First-principles data

Si2CGe (Cm, #8), under biaxial strain of -2% in the (010) plane
functional: GGA-PBEsol
lattice constant a: 12.35 Å
lattice constant b: 3.522 Å
lattice constant c: 5.999 Å
density: 3.962 g/cm³
mean distance to the nearest neighbour: 2.021 Å
shortest distance from Ge to its first shell of neighbours: 2.268 Å

MoTe2, sheet
functional: revPBE
electron affinity: 3.74 eV

rutile hafnium dioxide
functional: GGA-PBE
shear modulus (Hill average): 100.9 GPa
Young's modulus (Hill average): 260.4 GPa
elastic constant C11: 260.9 GPa
elastic constant C12: 179.1 GPa
elastic constant C13: 139.8 GPa
observed: HfO2 (P21/c): shear modulus = 109.2 GPa (powder, sonic resonance at room temperature); HfO2 (monoclinic, P21/c): Young's modulus = 246 GPa (ceramic, 298 K)

ordered CaZr0.5Hf0.5O3 (R3m, #160)
functional: GGA-PBE
density: 5.198 g/cm³
mean distance to the nearest neighbour: 2.096 Å
lattice constant a: 5.800 Å
lattice constant c: 14.67 Å
shortest distance from Zr to another atom: 2.030 Å